P4ON6 [Pnnm] by DFT-HSE06 -> net magnetization 0.00 μ_B/atom
Dy$_{2}$PdGa$_{3}$ [Cm, #8], (11$\bar{2}$) facet by DFT-r2SCAN -> surface energy per unit area 1.19 J/m^2
Y$_{3}$Ni$_{4}$Zn$_{2}$ [Amm2, #38], (010) facet, non-spin-polarized by r2SCAN+rVV10 -> surface energy per unit area 1.63 J/m^2
Ga$_{2}$SiS [I$\bar{4}$2d, #122], (102) facet by r2SCAN+rVV10 -> surface energy per unit area 0.95 J/m^2
Bi$_{2}$TiO$_{5}$ [Cmc2$_{1}$, #36], compare: mixture by RPBE -> RPBE band gap 2.69 eV
Zr$_{4}$Zn$_{2}$O [C2/m, #12] by isotropic Eliashberg theory in r2SCAN -> isotropic Eliashberg T$_{c}$ 6.3 K
Cu2BeGeTe4 [I-4] by DFT-HSE06 -> theoretical minimum vertical gap between the valence and conduction bands 1.11 eV, theoretical E$_{g}$^SOC 0.59 eV, D$_{calc}$ 5.80 g/cm3, E$_{hull}$ (compound itself excluded from the hull) -8 meV per atom
delafossite CuAlO$_{2}$ [R$\bar{3}$m, #166] by DFT-HSE06 -> average volume per atom 10.0 Å³/atom [experiment: volume = 10.04 Å³/atom (diffraction)]